Simulation summary

When fluorite-type lead difluoride is calculated with DFT (PBEsol) (remark: of the electrons alone, at long wavelengths), the refractive index is 1.85 and the birefringence is 0.000. When it is measured, the refractive index is 1.7649 (cubic, single crystal, at 600 nm). When B1 sodium hydride is calculated with BLYP, the lattice constant a is 4.846 Å. As measured, NaH (Fm-3m) has a = 4.89 Å (rock salt). When CaMg2Bi2 (space group P-3m1, #164) is calculated with r²SCANh, the energy of formation is -0.7 eV per atom. When half-Heusler LiCdP (space group F-43m, #216) is calculated with LAK, the energy of formation is -0.6 eV per atom. We ran DFT (PBEsol) on K3B6O10Cl (space group R3m) and found that its energy of formation is -2.4 eV per atom. We ran revPBE on GdRh2Si2 (space group I4/mmm, #139) and found that its longitudinal speed of sound is 5.60 km/s, its transverse speed of sound is 3.24 km/s and its Debye temperature is 416 K. When CdIn2S4 (space group Fd-3m) is calculated with DFT (PBE), the energy of formation is -0.6 eV per atom. We ran DFT-LDA on wurtzite cadmium(II) sulfide (space group P6_3mc, #186) (remark: the highest polar mode's) and found that its TO phonon at Γ is 248 cm⁻¹. Experimentally, it has a zone-centre TO phonon of 30 meV (wurtzite, 4 K). We ran r²SCAN+rVV10 on CsCeCdSe3 (space group Cmcm, #63) and found that its cohesive energy is 4.04 eV per atom. When Tl4Ta2S11 (space group P-1, #2) (on the r2SCAN+rVV10 structure) is calculated with r²SCAN0, the calculated band gap is 3.0 eV. When Cs2Cd3Te4 (space group Ibam, #72) is calculated with DFT (PBEsol), the energy of formation is -0.7 eV per atom. We ran optB86b-vdW on Re3B (space group Cmcm, #63) and found that its volume is 12 Å³ per atom. Experimentally, it has a volume of 12.21 Å³/atom (diffraction). When Sc5Pb3 (space group P6_3/mcm, #193) is calculated with BEEF-vdW, the lattice constant a is 8.600 Å and the lattice constant c is 6.202 Å. Experiment gives Sc5Pb3 (P63/mcm) a = 8.467, c = 6.158 Å (diffraction). We ran r2SCAN meta-GGA on fluorite-type AuGa2 and found that its cohesive energy is 3.24 eV per atom. When PrPt (space group Pnma, #62) is calculated with r2SCAN meta-GGA, the energy of formation is -1.2 eV per atom. Experimentally, PrPt (Cmcm) has a formation enthalpy of -206.9 kJ/mol (298 K, high temperature calorimetry). When hcp rhenium is calculated with PBE0, the volume is 15 Å³ per atom. Experimentally, it has a volume of 14.71 Å³/atom (diffraction).